Calculated properties

When a (100)-oriented surface of Cu₃Al₂ (C2/m) (slab thickness = 3.5 Å) is calculated with DFT (PBE), the density of states within about 0.2 eV of the Fermi level is 0.380 states/eV per atom.
When GeSi₂N₄ (I4̄2d) is calculated with DFT (PBEsol), the calculated widest gap near the Fermi level is 3.261 eV and the calculated gap between filled and empty levels is 3.261 eV.
We ran DFT (PBEsol) on Ni-site Co in NiIrGe (P4/nmm) (dopant: Co, 12.5%) and found that its lattice constant a is 3.595 Å, its lattice constant c is 6.062 Å, its mean distance from the doped site to its 12 nearest neighbours is 2.556 Å and its change in volume per atom is 0.052 %.
We ran DFT (PBE) on the neutral Nb vacancy in Ta₂NbN₃ (P6̄) (cell size N_atoms = 36) and found that its density of states within about 0.4 eV of the Fermi level is 0.204 states/eV per atom.
We ran PW91 on a (110)-oriented surface of rock-salt HfC (Fm3̄m) (slab thickness = 11.5 Å) (remark: doubtful: it includes the strain energy of another functional's geometry) and found that its surface energy is 3.59 J/m². In experiments on HfC (phase not stated), the mean surface energy is 1.825 J/m² (1773 K, multiphase equilibrium).
We ran rVV10 on an isolated sheet of SnO (Pmn2₁) (thickness of 3 layers) and found that its ionization energy is 5.14 eV. In the lab, SnO (P4/nmm) shows an ionisation energy of 4.65 eV (film, p-type, measured in air, photoelectron spectroscopy in air).
When a (112̄0)-oriented surface of Al₃PAs₂ (P3m1) (slab thickness = 4.0 Å) is calculated with SevenNet-l3i5 (machine-learned potential), the surface energy is 0.62 J/m².
We ran DFT (PBEsol) on In2AsSb (R3m) and found that its lattice constant a is 4.463 Å and its lattice constant c is 43.70 Å.
When a (112̄0)-oriented surface of Hg₅S₃Se₂ (R3m) (slab thickness = 6.4 Å) is calculated with DFT (LDA) (remark: doubtful: it includes the strain energy of another functional's geometry), the surface energy is 0.33 J/m².
When LaScYSbO₆ (R3) is calculated with DFT (LDA) (remark: doubtful: it includes the strain energy of another functional's geometry), the formation energy is -3.14 eV per atom.
We ran DFT (PBEsol) on a (100)-oriented film of PdNiInSb (~7 Å thick, indexed on the ordered crystal's axes, outermost In replaced by Au) and found that its mean distance to the nearest neighbour is 2.501 Å, its height between the outermost atoms is 6.229 Å and its distance from a replaced site to the nearest atom of the rest of the film is 2.477 Å.
We ran MACE-MPA-0 (machine-learned potential) on a (112̄0)-oriented surface of Sc₂O₃ (R3̄) (slab thickness = 8.1 Å) and found that its surface energy is 1.32 J/m².
We ran rev-vdW-DF2 on a neutral Li interstitial defect in rhombohedral graphite (C) (biaxially strained by -0.75% in the (0001) plane, supercell of 32 atoms, pure-element chemical potentials) and found that its formation energy is 0.09 eV.
When a neutral Te vacancy (site 5 of 6) in a sheet of Bi3SbTe6 (20-atom cell) is calculated with PBEsol+D3(BJ) (remark: doubtful), the electron affinity is 4.43 eV.
We ran HSE06@PBE on a (100)-oriented surface of alpha-CdSO₄ (slab thickness = 6.5 Å) and found that its calculated band gap is 4.87 eV.
We ran DFT (PBE) on the (010) surface of orthorhombic Cu2GeSe3 (Imm2) (17.8 Å film) and found that its work function is 4.81 eV.
We ran PBE+D3(BJ) on an isolated sheet of Sn₄S₅Se₃ (P3m1) (1 monolayer) and found that its formation energy is -0.37 eV per atom.
When a (100)-oriented surface of InAlP₂ (Pmn2₁) (slab thickness = 6.0 Å) is calculated with DFT (PBEsol), the surface energy is 0.78 J/m².
When a (010)-oriented surface of Na₂Bi₂S₃Te (Cm) (slab thickness = 6.3 Å) is calculated with PBE0@PBE, the ionization energy is 5.45 eV.
When Rb₂HfI₃Cl₃ (Fmm2) is calculated with DFT (PBE) (remark: doubtful), the electron effective mass is 1.49 electron masses.
When a (010)-oriented surface of MoAl₂ (Cmmm) (slab thickness = 6.1 Å) is calculated with DFT (PBE), the density of states within about 0.2 eV of the Fermi level is 0.871 states/eV per atom.
We ran DFT (LDA) on Ti₂TaWCo₈ (P3m1) and found that its magnetic moment is 0.28 μB per atom.
When Al2InGa9Se3S9 (P31m) is calculated with r²SCANh, the calculated band gap is 2.28 eV.
We ran DFT (PBEsol) on the neutral Zn vacancy in ZnGeN₂ (R3̄m) (28-atom simulation cell, with respect to the elemental phases) and found that its formation energy is 2.27 eV.
We ran DFT (PBE) on Ta₃Nb₂C₅ (C2/m) and found that its density of states within about 0.4 eV of the Fermi level is 0.322 states/eV per atom.
When CdZnSSe (P3m1) is calculated with HSE06@PBE, the calculated band gap is 2.00 eV. In experiments on Cd0.5Zn0.5S0.5Se0.5 (wurtzite, P63mc), the band gap is 2.45 eV (film, 300 K, optical transmission).
We ran DFT (r2SCAN) on the neutral vanadium vacancy in TaVO₅ (Pnma) (cell size N_atoms = 28) (remark: doubtful: the cell, or its vacuum, may be too small for this result) and found that its largest spin moment on one atom is 0.821 μB.
We ran PET-MAD-S 1.6+D3(BJ) (machine-learned potential) on InSbSe₃ (R3m) and found that its shear modulus (Hill average) is 14.14 GPa, its Young's modulus (Hill average) is 37.89 GPa, its elastic constant C11 is 77.12 GPa, its elastic constant C12 is 43.51 GPa, its elastic constant C13 is 20.94 GPa and its elastic constant C33 is 49.03 GPa.
When KIn₂Ga (F4̄3m) is calculated with MACE-MPA-0 (machine-learned potential) (remark: doubtful: the cell and its end members may not have kept one structure), the energy of mixing from KIn3 and KGa3 in the Fm-3m structure is -3.597 meV/atom.
We ran MEAM (force field) on a (110)-oriented surface of body-centered cubic Nb (slab thickness = 7.0 Å) and found that its surface energy is 2.31 J/m². In the lab, Nb (Im-3m) shows a mean surface energy of 2.1 J/m² (high temperature, printed temperature unit doubtful).
We ran DFT (PBEsol) on a (010)-oriented surface of HfTiO₄ (P2₁2₁2) (slab thickness = 7.6 Å) and found that its ionization energy is 6.51 eV.
When Cs-site K in CsRbNaScF₆ (F4̄3m) (1/4 substitution) is calculated with DFT (PBEsol), the lattice constant a is 8.649 Å, the mean distance from the doped site to its 12 nearest neighbours is 3.004 Å and the change in volume per atom is -1.594 %.